First-principles data

formula	space group	case	theory	remark	result	lab value
trigonal cesium indium scandium sulfide Cs2InScS4	P-3m1, no. 164	-	GGA-PBEsol	-	total (electronic + ionic) dielectric constant 14.3	-
orthorhombic W-Ir-Ni compound W2IrNi	Pmm2, no. 25	-	r²SCAN	-	ΔE_f -0.10 eV atom⁻¹	-
monoclinic cesium strontium magnesium sulfide Cs2SrMg2S4	C2/m, no. 12	+1.6% biaxial strain parallel to (001), zero out-of-plane strain	GGA-PBEsol	without LO-TO splitting	highest Γ-point phonon frequency 376 1/cm	-
tetragonal strontium silver lead sulfide SrAg2PbS4	I-42m, no. 121	-	optB86b-vdW	doubtful: it includes the strain energy of another functional's geometry	ΔE_f -0.72 eV atom⁻¹	-
wurtzite BN	-	-	rVV10	-	total energy with respect to the P63/mmc structure 113.5 meV/atom	-
Ru3RhSn8	P422	-	MACE-MPA-0 (machine-learned potential)	-	lowest q = 0 optical phonon frequency ν_opt (minus sign if imaginary) 65.13 1/cm	-
tetragonal Pt-Cu compound Pt4Cu	I4/mmm, no. 139	-	EAM (force field)	without LO-TO splitting	highest Γ-point phonon frequency 216 1/cm	-
orthorhombic sodium silver iodide Na4AgI5	Immm, no. 71	-	r²SCAN	-	directionally averaged hole effective mass (harmonic mean) 1.290 m_e	-
hexagonal iridium silicide Ir2Si	P-62m, no. 189	-	PET-OMat-S (machine-learned potential)	-	ΔE_f -0.34 eV atom⁻¹	-
tetragonal titanium tin oxide TiSnO4	I4_1md, no. 109	-	TM	-	theoretical smallest direct gap 1.841 eV	-
MoPdSe4	P21/c	-	HSE	-	DOS near E_F (about ±0.4 eV) 0.434 states/eV per atom	-
SnGe2Si2	R3m	-	SevenNet-l3i5 (machine-learned potential)	-	ΔE_f 0.10 eV atom⁻¹	-
trigonal vanadium chromium carbide VCrC	P3m1, no. 156	-	GGA-PBEsol	-	lowest q = 0 optical phonon frequency ν_opt (minus sign if imaginary) 264.8 1/cm	-
orthorhombic Nb-V compound Nb5V	Cmmm, no. 65	-	MACE-MPA-0 (machine-learned potential)	without LO-TO splitting	highest Γ-point phonon frequency 219 1/cm	-
L12 AgPt3	-	uniaxial strain ∥ [110]: +2%	r²SCAN	-	ρ 18.32 g/cm3; average nearest-neighbor distance ⟨d_NN⟩ 2.801 angstrom; shortest Ag–neighbor distance in the first coordination shell 2.801 angstrom; d_max from Ag to its first coordination shell 2.862 angstrom; mean transverse normal strain -0.746 %	-
monoclinic InAlGa4N4SbP	Cm, no. 8	-	optB86b-vdW	-	DOS near E_F (about ±0.4 eV) 0.202 states/eV per atom	-
Zn5STe4	Imm2	-	PET-OMAD-S (machine-learned potential)	-	ΔE_f -0.46 eV atom⁻¹	-
tetragonal Zr-Ru-Rh compound Zr4RuRh	P4/mmm, no. 123	-	GGA-PBEsol	-	DOS near E_F (about ±0.4 eV) 0.844 states/eV per atom	-
monoclinic Sn3Cd3Se2Te4	C2/m, no. 12	-	PET-MAD-S 1.6 (machine-learned potential)	without LO-TO splitting	highest Γ-point phonon frequency 134 1/cm	-
rhombohedral sodium beryllium arsenide NaBe4As3	R-3m, no. 166	-	mBEEF	-	directionally averaged hole effective mass (harmonic mean) 0.349 m_e	-
monoclinic GeIBr2	C2/m, no. 12	at a pressure of 2 GPa	optB88-vdW	-	lowest q = 0 optical phonon frequency ν_opt (minus sign if imaginary) 25.39 1/cm	-
tetragonal yttrium indium gallium nitride YIn2GaN4	P-42m, no. 111	-	GGA-PBEsol	-	compression modulus 138 GPa	-
tetragonal Al2CTe	I-42d, no. 122	-	rMGGAC	-	electron effective mass m* 0.30 m_e	-
CdZnPb2Sb4	I-4	-	GGA-PBEsol	-	DOS near E_F (about ±0.2 eV) 0.138 states/eV per atom	-
tetragonal Sr-Ag-Zn-Ga compound SrAgZnGa2	I-4m2, no. 119	-	rVV10	-	DOS near E_F (about ±0.2 eV) 0.478 states/eV per atom	-
rhombohedral cesium potassium beryllium arsenide Cs2K2BeAs2	R-3m, no. 166	-	HISS	-	average volume per atom 39.2 Å3/atom	-
monoclinic silver indium selenide AgInSe2	C2/m, no. 12	-	r²SCAN	-	average volume per atom 22.6 Å3/atom	AgInSe2 (I-42d): volume = 27.27 Å³/atom (diffraction)
tetragonal sodium scandium selenide NaScSe2	I-42d, no. 122	-	HSE	-	theoretical smallest direct gap 3.780 eV	-
trigonal Sn3HfS3Se5	P3m1, no. 156	-	HISS	-	theoretical energy band gap 1.26 eV	-
In2GaAlSb2As2	P1	-	r²SCAN	-	electron effective mass m* 0.04 m_e	-
InGaN2	R-3m	+1.6% biaxial strain in the (10-10) plane, other dimensions held	N12	-	energy difference ΔE with respect to the unstrained lattice 6.606 meV/atom; average in-plane normal stress (+ tensile, − compressive) 6.593 GPa	-
monoclinic PbCO2Cl	C2/m, no. 12	(010)-plane biaxial strain: +2%	r²SCAN	-	perpendicular strain ε_⊥ along the (010) normal -0.765 %	-